Calculated properties

With HSE06+D3, we obtain for ZnGa2GeN4 (Pmn21) a cell volume per atom of 11.1 Å3/atom. With r²SCAN+U, we obtain for Ca2BiCrO6 (Cmc21) a cell volume per atom of 14.5 Å3/atom. Calculations on monoclinic Ag8Al2Ga (C2/m) with r2SCAN meta-GGA yield a cell volume per atom of 16.7 Å3/atom. With r²SCAN+rVV10, we obtain for Cu2HgSiSe3S (Pmn21) a cell volume per atom of 21.3 Å3/atom. With r²SCAN+rVV10, we obtain for tetragonal AlCd2CuTe4 (I-42m) a cell volume per atom of 30.6 Å3/atom. Calculations on HgTe (F-43m) with r2SCAN meta-GGA yield a cell volume per atom of 35.4 Å3/atom. In the lab, it shows a volume of 33.50 Å³/atom (diffraction). Calculations on SrTa2O6 (Pnma) with r²SCANh yield a cell volume per atom of 13.1 Å3/atom. In experiments on it, the volume is 13.12 Å³/atom (diffraction). Calculations on orthorhombic GeSc2 (Pnma) with r2SCAN meta-GGA yield a cell volume per atom of 20.1 Å3/atom.